Calculated properties

Calculations on La2VMoN4 (P-6m2) ((0001) biaxial strain, ε = +3%) with GGA-PBE yield a mean atomic volume of 12.9 Å³/atom.
Calculations on CuAu-I-type GaAs0.5Sb0.5 ((001) biaxial strain, ε = -2.4%) with GGA-PBEsol yield a mean atomic volume of 25.1 Å³/atom.
With SevenNet-0 (machine-learned potential), we obtain for GeSnO3 (Amm2) a mean atomic volume of 14.1 Å³/atom.
In the lab, HfO2 (P21/c) shows a volume of 11.53 Å³/atom (diffraction). Calculations on HfO2 (Pca21) with r2SCAN meta-GGA yield a mean atomic volume of 11.1 Å³/atom.
Experiment gives Ag (Fm-3m) at ambient pressure a volume of 17.05 Å³/atom (293 K, diffraction). Calculations on Ag (pressure: 3 GPa) with DFT-LDA yield a mean atomic volume of 15.7 Å³/atom.
With GGA-PBEsol, we obtain for La-123 (Ba2LaCu3O7) a mean atomic volume of 13.5 Å³/atom.
With GGA-PBE, we obtain for TaNbMoSi6 (P2) a mean atomic volume of 14.3 Å³/atom.
As measured, YSe (Fm-3m) has a volume of 23.76 Å³/atom (diffraction). Calculations on rock salt YSe (Fm-3m) with GGA-PBE yield a mean atomic volume of 24.0 Å³/atom.
With PET-OMAD-S (machine-learned potential), we obtain for Mn6IrPd (P-6m2) (uniaxial strain ε = -1.6% along [0001]) a mean atomic volume of 11.3 Å³/atom.
Calculations on In4Te2SeS (P3m1) ((0001) biaxial strain, ε = -3%) with PBE+D3(BJ) yield a mean atomic volume of 30.3 Å³/atom.
With DFT-LDA, we obtain for HgGa2As2 (Cmmm) a mean atomic volume of 19.7 Å³/atom.
Experimentally, FeSe2 (Pnnm) has a volume of 16.51 Å³/atom (148 K, diffraction). Calculations on marcasite-type FeSe2 with GGA-PBE yield a mean atomic volume of 16.7 Å³/atom.
Measurements on HgS (F-43m) find a volume of 25.05 Å³/atom (diffraction). Calculations on metacinnabar (HgS) with GGA-PBEsol yield a mean atomic volume of 25.6 Å³/atom.
In experiments on Se (P3221), the volume is 27.26 Å³/atom (diffraction). Calculations on trigonal Se (P3221) with PBE+D3(BJ) yield a mean atomic volume of 24.2 Å³/atom.
With EAM (force field), we obtain for NiAl4 (C2/m) (pressure: 15 GPa) a mean atomic volume of 12.9 Å³/atom.
With SCAN, we obtain for Pd6GeSi2 (P-6) (uniaxial strain ε = +1% along [0001]) a mean atomic volume of 14.2 Å³/atom.